DFT results

## CaNbF₆ [P-1]
DFT-r2SCAN results
highest phonon frequency: 650 cm-1
highest longitudinal phonon frequency at gamma: 650 cm-1
mean phonon frequency: 240 cm-1
Debye temperature of the mean phonon frequency: 460 K
widest phonon gap: 11 cm-1
zero point energy: 44.6 meV/atom

## Mn3Fe2Ge3O12 [Ia-3d]
r2SCAN+U results
highest phonon frequency: 835 cm-1
mean phonon frequency: 359 cm-1
Debye temperature of the mean phonon frequency: 690 K
widest phonon gap: 122 cm-1
zero point energy: 66.8 meV/atom
isochoric specific heat at 298 K: 0.554 J/(g K)

## Cd₂Mn₃O₈ [C2/m]
r2SCAN+U results
highest phonon frequency: 716 cm-1
highest longitudinal phonon frequency at gamma: 696 cm-1
mean phonon frequency: 387 cm-1
Debye temperature of the mean phonon frequency: 743 K
widest phonon gap: 0 cm-1
zero point energy: 72.1 meV/atom

## Ba2CaGa2P4 [C2/m]
r2SCAN+rVV10 results
highest phonon frequency: 378 cm-1
highest longitudinal phonon frequency at gamma: 378 cm-1
mean phonon frequency: 179 cm-1
Debye temperature of the mean phonon frequency: 344 K
widest phonon gap: 19 cm-1
zero point energy: 33.3 meV/atom

## PdF₃ [P321]
DFT-r2SCAN results
remark: may be too low, without LO-TO splitting
highest phonon frequency: 571 cm-1

## Y3ZrO6 [R-3]
DFT-r2SCAN results
remark: has imaginary modes; may be too low, without LO-TO splitting
highest phonon frequency: 703 cm-1

## La₃Pt₃Bi₄ [I-43d]
r2SCAN+rVV10 results
highest phonon frequency: 132 cm-1
mean phonon frequency: 83 cm-1
Debye temperature of the mean phonon frequency: 160 K
widest phonon gap: 0 cm-1
zero point energy: 15.5 meV/atom
isochoric specific heat at 298 K: 0.134 J/(g K)
expt.: Debye temperature 175 K (cubic I-43d, calorimetric, specific heat)

## Cu₂MgSe₂ [R-3m]
DFT-r2SCAN results
highest phonon frequency: 346 cm-1
highest longitudinal phonon frequency at gamma: 341 cm-1
mean phonon frequency: 141 cm-1
Debye temperature of the mean phonon frequency: 271 K
widest phonon gap: 22 cm-1
zero point energy: 26.3 meV/atom

## MgS [R3m]
DFT-r2SCAN results
highest phonon frequency: 435 cm-1
highest longitudinal phonon frequency at gamma: 435 cm-1
mean phonon frequency: 248 cm-1
Debye temperature of the mean phonon frequency: 476 K
widest phonon gap: 15 cm-1
zero point energy: 46.2 meV/atom
expt.: MgS (NaCl type, Fm-3m): zone-centre LO phonon 430 cm⁻¹

## HfZr₂Pd₄Sb₄ [I-42m]
DFT-r2SCAN results
highest phonon frequency: 219 cm-1
mean phonon frequency: 144 cm-1
Debye temperature of the mean phonon frequency: 277 K
widest phonon gap: 0 cm-1
zero point energy: 26.9 meV/atom
isochoric specific heat at 298 K: 0.206 J/(g K)

## CsVMo₂O₈ [P-3m1]
r2SCAN+U results
remark: has imaginary modes
highest phonon frequency: 973 cm-1
highest longitudinal phonon frequency at gamma: 963 cm-1

## Mo₂Co₂₁B₆ [Fm-3m]
DFT-r2SCAN results
highest phonon frequency: 591 cm-1
mean phonon frequency: 289 cm-1
Debye temperature of the mean phonon frequency: 555 K
widest phonon gap: 153 cm-1
zero point energy: 53.8 meV/atom
isochoric specific heat at 298 K: 0.405 J/(g K)

## Co3C [Pnma]
DFT-r2SCAN results
highest phonon frequency: 607 cm-1
mean phonon frequency: 276 cm-1
Debye temperature of the mean phonon frequency: 529 K
widest phonon gap: 91 cm-1
zero point energy: 51.3 meV/atom
isochoric specific heat at 298 K: 0.448 J/(g K)

## podlesnoite (BaCa₂(CO₃)₂F₂)
DFT-r2SCAN results
highest phonon frequency: 1582 cm-1
mean phonon frequency: 466 cm-1
Debye temperature of the mean phonon frequency: 894 K
widest phonon gap: 315 cm-1
zero point energy: 86.6 meV/atom
isochoric specific heat at 298 K: 0.605 J/(g K)

## Sc4Bi3Te [Cmmm]
r2SCAN+rVV10 results
highest phonon frequency: 227 cm-1
mean phonon frequency: 132 cm-1
Debye temperature of the mean phonon frequency: 253 K
widest phonon gap: 29 cm-1
zero point energy: 24.5 meV/atom
isochoric specific heat at 298 K: 0.205 J/(g K)

## Cu2In2Se3S [C2]
DFT-r2SCAN results
remark: may be too low, without LO-TO splitting
highest phonon frequency: 302 cm-1